First-principles data

| compound | space group | system | functional | result | experiment |
|---|---|---|---|---|---|
| ZnInSbSe | R3m | (11-23) surface | r²SCAN+rVV10 | surface energy γ 0.45 J m-2 | - |
| LaCoAl4 | Pmma | - | r2SCAN | cell volume per atom 18.1 Å^3/atom | volume = 18.40 Å³/atom (diffraction) |
| A15 Ti3Ir | - | (111) surface plane | PBEsol | surface energy γ 2.30 J m-2 | - |
| monoclinic Sr3OTe2 | #15 | - | r2SCAN | crystallographic density Dx 4.60 g/cm^3; ΔE vs. competing phases 45 meV per atom; atomisation energy per atom 4.44 eV per atom | - |
| trigonal Cs2CeCl6 | #164 | - | r2SCAN | cell volume per atom 33.3 Å^3/atom | volume = 32.48 Å³/atom (diffraction) |
| hexagonal BaAl(BO3)F2 | #176 | - | AFQMC on cohesion (against r²SCAN) | change in cohesive energy on going from DFT to auxiliary-field QMC -0.05 eV per atom | - |
| cubic La4As3 | #220 | (321) surface plane | r²SCAN+rVV10 | surface energy γ 1.13 J m-2 | - |
| tetragonal Zn2GeSiP4 | #82 | (101) surface plane | r2SCAN | surface energy γ 1.00 J m-2 | - |
| chalcopyrite ZnSnP2 | - | - | r2SCAN | structural energy difference, α-NaFeO2-type minus given structure 329 meV per atom | - |
| monoclinic Cu2Al2Te3Se | #5 | (001) surface plane | r²SCAN+rVV10 | surface energy γ 0.57 J m-2 | - |
| orthorhombic H6SiC3ONF5 | #62 | - | r2SCAN | incompressibility 6 GPa | - |
| trigonal BaMg2RhH8 | #164 | - | r2SCAN | incompressibility 50 GPa | - |